Calculated properties

Q: What does r²SCAN give for the MgLiH<sub>3</sub> (01-12) surface [R3c]?
A: The surface energy per unit area is 0.73 J/m^2.

Task: estimate the r²SCAN result for MgB<sub>2</sub>O<sub>4</sub> [C2/c].
Answer: net magnetic moment μ 0.00 Bohr magnetons per atom

Task: estimate the AFQMC on cohesion (against r2SCAN) result for BiNaO<sub>2</sub> [C2/c].
Answer: cohesive energy correction ΔE<sub>coh</sub> from AFQMC 0.02 eV per atom

Q: What does r²SCAN give for Mn2CoGe [Imm2]?
A: The ΔH<sub>f</sub> is -0.14 eV per atom.

Q: What does r²SCAN give for PtRb<sub>2</sub>As<sub>2</sub> [Cmcm]?
A: The net magnetic moment μ is 0.00 Bohr magnetons per atom.

Q: What does r²SCAN give for the Sn<sub>6</sub>Zn<sub>3</sub>Mg<sub>2</sub> (130) surface [Cmcm]?
A: The surface energy per unit area is 0.35 J/m^2.

Q: What does G0W0@r2SCAN, with r2SCAN's spin-orbit correction give for BaCu2Te2 [Pnma] (light: sun, lifetime: 1, gap: G0W0, bands: semilocal)?
A: The calculated absorber band gap in the cell is 0.94 eV.

Task: estimate the r2SCAN+rVV10 result for SnCaSe<sub>2</sub> [P4/mmm].
Answer: net magnetic moment μ 0.00 Bohr magnetons per atom

Task: estimate the r2SCAN+rVV10 result for SmTlS<sub>2</sub> [R-3m].
Answer: rigidity modulus 28 GPa and E-modulus 72 GPa

Task: estimate the r2SCAN+rVV10 result for Cu<sub>2</sub>CsCl<sub>3</sub> [Cmcm].
Answer: ΔH<sub>f</sub> -1.21 eV per atom

Q: What does r²SCAN give for ScCaAs [I4/mmm] (remark: the magnetic order is undecided)?
A: The largest atom-resolved magnetic moment is 0.45 μ_B, the net magnetization is 0.12 T, the abs((N_↑ − N_↓)/(N_↑ + N_↓)) at E<sub>F</sub> is 48 % and the energy by which FM order is favored over the best competing order is 0.0 meV per magnetic atom.

Task: estimate the r²SCAN result for GeSeS [P2<sub>1</sub>/c].
Answer: net magnetic moment μ 0.00 Bohr magnetons per atom

Task: estimate the r²SCAN result for the Al<sub>2</sub>ZnAu<sub>7</sub> (101) surface [I4/mmm].
Answer: surface energy per unit area 0.85 J/m^2

Task: estimate the r²SCAN result for GaMn<sub>5</sub> [Cmmm].
Answer: net magnetic moment μ 0.00 Bohr magnetons per atom

Q: What does r2SCAN+DMFT at 600 K with a fixed double counting give for Fe<sub>5</sub>SiB<sub>2</sub> [I4/mcm] (double counting: fixed, bands: r2scan, kelvin: 600)?
A: The magnetic-ion character at the poorer band edge in DMFT, set to 0 if gapless or if a wide band determines the gap is 0.00 % and the DMFT lasting moment m averaged over the Fe sites is 0.76 μ_B.

Task: estimate the r²SCAN result for Sc<sub>6</sub>Te<sub>2</sub>Se [C2/m].
Answer: ΔH<sub>f</sub> -1.00 eV per atom

Q: What does r²SCAN give for cubic BaF2 [Fm-3m]?
A: The atomic volume is 19.8 Å^3/atom.
As measured, it has a volume of 19.86 Å³/atom (diffraction).

Task: estimate the HSE06 result for Ca3Co2O7 [Cmc21].
Answer: calculated smallest valence-to-conduction band separation at the same k-point 1.69 eV

Task: estimate the the RPA on the volume (on PBEsol's orbitals) result for Na4P4O12·4H2O [P-1].
Answer: RPA atomic volume 11.56 Å^3/atom
As measured, it has a volume of 11.60 Å³/atom (diffraction).

Task: estimate the r2SCAN+rVV10 result for Ti4ZnBi2 [I4/mcm].
Answer: largest atom-resolved magnetic moment 0.92 μ_B, net magnetization 0.41 T, abs((N_↑ − N_↓)/(N_↑ + N_↓)) at E<sub>F</sub> 27 % and energy by which FM order is favored over the best competing order 14 meV per magnetic atom

Q: What does r²SCAN give for B<sub>2</sub>O<sub>3</sub>-II?
A: The rigidity modulus is 171 GPa and the E-modulus is 386 GPa.
In experiments on B2O3 (amorphous, glass), the shear modulus is 6.7 GPa (ultrasonic) and the Young's modulus is 17.4 GPa (ultrasonic).

Task: estimate the HSE06 result for monoclinic NaSbS2 [C2/c].
Answer: calculated smallest valence-to-conduction band separation at the same k-point 1.59 eV
As measured, NaSbS2 (alloy, Fm-3m) has a smallest direct gap of 2.0 eV (film, optical absorption).

Task: estimate the the RPA on the spins' coupling (on r2SCAN+U's orbitals) result for MnMgTe<sub>2</sub> [P-4m2].
Answer: E<sub>AFM</sub> − E<sub>FM</sub> (RPA) -27 meV per magnetic atom and RPA superexchange coupling across one anion -6.8 meV

Q: What does r²SCAN give for tetragonal spinel Mn<sub>2</sub>LiO<sub>4</sub>?
A: The atomic volume is 9.8 Å^3/atom.
In experiments on Mn2LiO4 (Fd-3m), the volume is 10.01 Å³/atom (295 K, diffraction).